Computed values

Q: What does PET-OMat-S+D3(BJ) (machine-learned potential) give for I on the Se site (I_Se) (site 2 of 7) in trigonal ordered WSe1.75Te0.25 (P3m1) (1 in 28)?
A: The substitution energy is 1.32 eV.

Task: estimate the PBE+rVV10L result for a (100) film of PdNi5 (about 8 Å thick ({110} on the underlying cubic axes)).
Answer: density of states within about 0.2 eV of the Fermi level 1.646 states/eV per atom, spin polarisation near the Fermi level -82.11 % and largest spin moment on one atom 0.791 μB

Task: estimate the WC result for hexagonal LaZn3Si2 (P6/mmm).
Answer: theoretical band gap 0.00 eV

Q: What does PW91 give for cubic BaSrTi2O6 (Fm-3m)?
A: The volume is 12.6 Å³ per atom.

Q: What does WC give for a (110) film of HgS (about 12 Å thick)?
A: The ionization energy is 5.52 eV.

Task: estimate the LDA (VWN) result for the (001) surface of B1 YS (13.8 Å film) (remark: doubtful: it includes the strain energy of another functional's geometry).
Answer: surface energy 0.81 J/m²

Task: estimate the LDA result for InAlO3 (R3c).
Answer: hole mass (harmonic mean over directions) 2.716 m_e, shear modulus (Hill average) 108.2 GPa, Young's modulus (Hill average) 273.8 GPa, elastic constant C11 400.2 GPa and elastic constant C12 166.8 GPa

Q: What does r2SCAN give for a neutral Si vacancy in Ge2SiN4 (Cc) (28-atom cell)?
A: The mean outward shift of the defect site's first shell of neighbours is 0.147 Å and the largest shift of a host atom is 0.230 Å.

Q: What does PBEsol give for the (001) surface of diamond cubic Si (Fd-3m) (4.1 Å film, hydrogen-capped)?
A: The electron affinity is 3.51 eV.

Task: estimate the HSE06 result for trigonal CdHg2Se3 (P3m1).
Answer: theoretical widest gap near the Fermi level 0.318 eV and theoretical gap between filled and empty levels 0.318 eV

Q: What does r2SCAN give for monoclinic ScAl2In3N6 (P2/m)?
A: The hole mass (harmonic mean over directions) is 0.518 m_e.

Q: What does HSE06@PBE give for the (010) surface of monoclinic MgZn2S3 (Cm) (11.5 Å film)?
A: The ionization energy is 6.77 eV.

Task: estimate the PBE result for cuprite-structure Ag2O (remark: doubtful: it includes the strain energy of another functional's geometry).
Answer: formation energy -0.06 eV per atom
Experiment gives Ag2O (Pn-3m) a formation enthalpy of -30.6 kJ/mol (298 K).

Q: What does HSE06@PBE give for a (0001) film of Ga2O3 (about 9 Å thick)?
A: The theoretical band gap is 4.31 eV.

Task: estimate the PBEsol result for tetragonal BaSrCa2Ti4O12 (I4/mmm).
Answer: electron effective mass 0.55 electron masses

Q: What does PW91 give for WMoSi2 (P-3m1)?
A: The theoretical band gap is 0.00 eV.

Task: estimate the PBE result for a neutral Si-on-N antisite defect (Si_N) in willemite-II Si3N4 (28-atom cell, N-rich).
Answer: formation energy 9.78 eV

Task: estimate the rev-vdW-DF2 result for a sheet of SnGeSe2 (Pmc21) (3 layers).
Answer: electron effective mass 0.47 electron masses

Q: What does r2SCAN0 give for Ba2NaAgCu2O4 (P-1)?
A: The theoretical band gap is 3.93 eV.

Q: What does PET-MAD-S 1.6 (machine-learned potential) give for the (010) surface of orthorhombic TaIrSi (Pnma) (5.7 Å film)?
A: The surface energy is 2.97 J/m².

Q: What does PBE+D3(BJ) give for a sheet of TiMo3S6Se2 (Cm) (2 layers)?
A: The mean distance to the nearest neighbour is 2.420 Å, the height between the outermost atoms is 9.204 Å and the mean spacing of the layers is 5.941 Å.

Task: estimate the PBE result for triclinic Cs2Ga2TeS3 (P1).
Answer: electron effective mass 0.80 electron masses

Q: What does LDA give for alpha-Sn (Fd-3m)?
A: The Poisson's ratio (Hill average) is 0.275, the longitudinal speed of sound in a polycrystal is 3.685 km/s, the transverse speed of sound in a polycrystal is 2.051 km/s and the elastic Debye temperature is 209.3 K.
Experimentally, Sn (Fd-3m) has a Debye temperature of 210 K (gray, calorimetric, low-temperature limit). Experimentally, Sn (I41/amd) has a Poisson's ratio of 0.36, a longitudinal speed of sound of 3.32 km/s (293 K, isotropic solid) and a transverse speed of sound of 1.67 km/s (293 K, isotropic solid).

Task: estimate the r2SCAN+D3(BJ) result for a neutral Ga self-interstitial (Ga_i) in trigonal Ga3PAs2 (P3m1) (24-atom cell, from the pure elements) (remark: doubtful: it includes the strain energy of another functional's geometry).
Answer: formation energy 3.61 eV

Q: What does PBE give for monoclinic TiMoAl4 (P2/m)?
A: The shortest distance between two atoms is 2.629 Å.

Task: estimate the LAK result for a sheet of ordered Sn0.5Ge0.5S2.
Answer: electron affinity 5.34 eV

Q: What does r2SCAN+D3(BJ) give for a neutral Se vacancy (next to 3 Ta) in TaMoS2Se2 (R3m) (24-atom cell)?
A: The mean outward shift of the defect site's first shell of neighbours is 0.169 Å and the largest shift of a host atom is 0.407 Å.

Task: estimate the r2SCAN result for Co on the Os site (Co_Os) in A15 Mo3Os (1 in 8).
Answer: lattice constant a 4.964 Å, mean distance from the doped site to its 12 nearest neighbours 2.742 Å and change in volume per atom -0.643 %

Q: What does LDA give for trigonal CoNi3Ag4Cu8 (P3m1)?
A: The magnetic moment is 0.17 μB per atom.

Q: What does HSE06@PBE give for a neutral S vacancy (next to 2 Bi and 1 Sb) in a sheet of BiSb3S3Te3 (20-atom cell)?
A: The theoretical widest gap near the Fermi level is 0.907 eV and the theoretical gap between filled and empty levels is 0.907 eV.

Task: estimate the HSE06 result for the (11-20) surface of trigonal ordered Cd0.5Hg0.5Te (P3m1) (11.5 Å film).
Answer: electron affinity 4.04 eV

Task: estimate the SCAN result for orthorhombic Hf2TaNb2N5 (Imm2).
Answer: density of states within about 0.4 eV of the Fermi level 0.350 states/eV per atom